DFT results

CdSiMoO6 [P312] by LAK -> calculated band gap 2.2 eV
HfNi2Si2 [I4/mmm] by rSCAN -> calculated band gap 0.0 eV
lanthanum oxide [No. 191], initial space group P$\bar{6}$2m by PBE+D3(BJ) -> calculated band gap 1.6 eV; vs measured: La2O3 (P-3m1): band gap 5.4 eV
chalcopyrite AgAlSe2 [I-42d], at 3 GPa by HSE06@PBE -> calculated band gap 2.3 eV; vs measured: AgAlSe2 (I-42d) at ambient pressure: band gap 2.55 eV